crystal & symmetry & system & method & V/N [A^3/atom] & measured \\
\hline
monoclinic Ca2 La1 O6 Sb1 & No. 14 & - & MACE-MPA-0 (machine-learned potential) & 14.4 & - \\
Ge2N2O & Imm2 & +1% biaxial strain in the (100) plane & LDA & 13.5 & unstrained Ge2N2O (Cmc21): volume = 13.68 Å³/atom (diffraction) \\
NbWPd8 & P4/m & - & SCAN & 14.9 & - \\
monoclinic Br2 C18 F10 N2 S2 & No. 14 & external pressure of 2 GPa & rVV10 & 12.6 & Br2 C18 F10 N2 S2 (P21/c) at ambient pressure: volume = 14.10 Å³/atom (110 K, diffraction) \\
tetragonal Au1 Ge1 Y1 Zn2 & No. 107 & - & PET-OMat-S (machine-learned potential) & 19.2 & - \\
orthorhombic Al1 Cu2 Rh1 & No. 25 & under biaxial strain of -3% in the (001) plane & r²SCAN & 12.5 & - \\
cubic In1 Pd2 Zn1 & No. 225 & - & HSE & 15.9 & - \\
orthorhombic iron monoboride (FeB) & No. 63 & - & GGA-PBEsol & 7.7 & FeB (Pnma): volume = 8.23 Å³/atom (300 K, diffraction) \\
LuI3 & P63/m & - & CHGNet 0.3.0+D3(BJ) (machine-learned potential) & 45.5 & - \\
HfWAg & P4/nmm & - & PET-OMAD-S (machine-learned potential) & 17.5 & - \\
Ba2SrInO & P4/mmm & - & GGA-PBEsol & 30.3 & - \\
rhombohedral Au2 Ga1 Ru1 Sc4 & No. 166 & - & r²SCAN & 18.5 & - \\